{"formula": "GaBS3", "sg": "No. 167", "case": "(20-25) facet", "xc": "r²SCAN", "E_surf [J m⁻²]": 0.1}
{"formula": "MgAl2O4 (magnesium aluminum oxide)", "sg": "No. 121", "xc": "r²SCAN", "high-frequency dielectric constant ε∞ (r2SCAN)": 2.64, "expt.": "MgAl2O4 (Fd-3m): electronic permittivity = 2.77 (300 K, infrared reflectance)"}
{"formula": "NiRhAs (nickel rhodium arsenide)", "sg": "No. 129", "xc": "r²SCAN", "density [g/cm³]": 10.01, "ΔE vs. competing phases [meV/atom]": -40, "cohesion energy [eV atom⁻¹]": 4.75, "total density of states (TDOS) at EF [per eV per atom]": 0.14, "expt.": "density = 10.09 g/cm³ (zaccariniite, Cu2Sb type, synthetic, directly measured)"}
{"formula": "Sr6Ni3O11 (strontium nickel oxide)", "sg": "No. 71", "xc": "r²SCAN", "remark": "the magnetic order is undecided", "highest magnetic moment on any atom [μB]": 0.77, "magnetization [T]": 0.10, "magnitude of the spin polarisation P at the Fermi energy [%]": 69, "magnetic energy difference ΔE = E_other − EFM (lowest-energy other order) [meV per magnetic atom]": 0.0}
{"formula": "BaMg2Te3 (barium magnesium telluride)", "sg": "No. 9", "xc": "r²SCAN", "net magnetization [μB per atom]": 0.0}
{"formula": "Li8TeCl6", "sg": "No. 225", "xc": "r²SCAN+rVV10", "density [g/cm³]": 2.16, "ΔE vs. competing phases [meV/atom]": 200, "cohesion energy [eV atom⁻¹]": 3.29}
{"formula": "Mo2Si2O7", "sg": "Fdd2", "xc": "r²SCAN+U", "highest magnetic moment on any atom [μB]": 1.74, "magnetization [T]": 0.00, "magnetic energy difference ΔE = E_other − EFM (lowest-energy other order) [meV per magnetic atom]": -46}
{"formula": "NiAu2As2 (nickel gold arsenide)", "sg": "No. 10", "xc": "r²SCAN+rVV10", "E_form [eV atom⁻¹]": -0.1}
{"formula": "Mo2MnIr9 intermetallic", "sg": "No. 194", "xc": "r²SCAN+rVV10", "V/N [Å³ per atom]": 14}
{"formula": "Hf3FeCo2N", "sg": "Fd-3m", "xc": "r²SCAN", "V/N [Å³ per atom]": 14}
{"formula": "YRhH6", "sg": "R-3m", "xc": "r²SCAN", "density [g/cm³]": 4.90, "cohesion energy [eV atom⁻¹]": 3.35}
{"formula": "Ge2MoN4", "sg": "No. 74", "xc": "r²SCAN", "net magnetization [μB per atom]": 0.0}
{"formula": "MgMo2O4 (magnesium molybdenum oxide)", "sg": "No. 227", "xc": "r²SCAN+U", "energy lowering from the trial's own spin structure to the most stable one found, whether collinear or non-collinear [meV per magnetic atom]": 0.0, "noncollinear stabilization energy with the crystal structure held fixed [meV per magnetic atom]": 3.2, "energy gain of noncollinear order over the lowest collinear state [meV per magnetic atom]": 0.0, "E(lowest coplanar or collinear) − E(noncoplanar) [meV per magnetic atom]": 0.0, "energy of the FM state above the lowest magnetic order (collinear or noncollinear) [meV per magnetic atom]": 217, "magnetisation with non-collinear order allowed [T]": 0.00}
{"formula": "KCu2Cl4F", "sg": "No. 2", "xc": "r²SCAN", "density [g/cm³]": 2.93, "ΔE vs. competing phases [meV/atom]": 16, "cohesion energy [eV atom⁻¹]": 3.17}
{"formula": "Lu3Fe2Si3 (lutetium iron silicide)", "sg": "No. 63", "xc": "r²SCAN", "bulk modulus B [GPa]": 103}
{"formula": "Cr5B2As", "sg": "I4/mcm", "case": "double counting: fixed, bands: r2scan, kelvin: 600", "xc": "r²SCAN+DMFT at 600 K with a fixed double counting", "magnetic-ion contribution to the states at the poorer edge of the DMFT gap (0 if there is no gap or a wide band sets it) [%]": 0.00}